First-principles data

Compound & Symmetry & experiment & Theory & Remark & Energy of formation [eV per atom] \\
\hline
Hf2TiSe4Te2 & P3m1 & - & r²SCAN+rVV10 & doubtful: it includes the strain energy of another functional's geometry & -1.25 \\
PtSi & Fm-3m & PtSi (Pnma): formation enthalpy = -120 kJ/mol (298.15 K) & GGA-PBE & doubtful: it includes the strain energy of another functional's geometry & -0.32 \\
InGaSe2Te & R3m & - & PBE+D3(BJ) & - & -0.36 \\
NaSmS2 & P4/mmm & - & GGA-PBE & - & -1.57 \\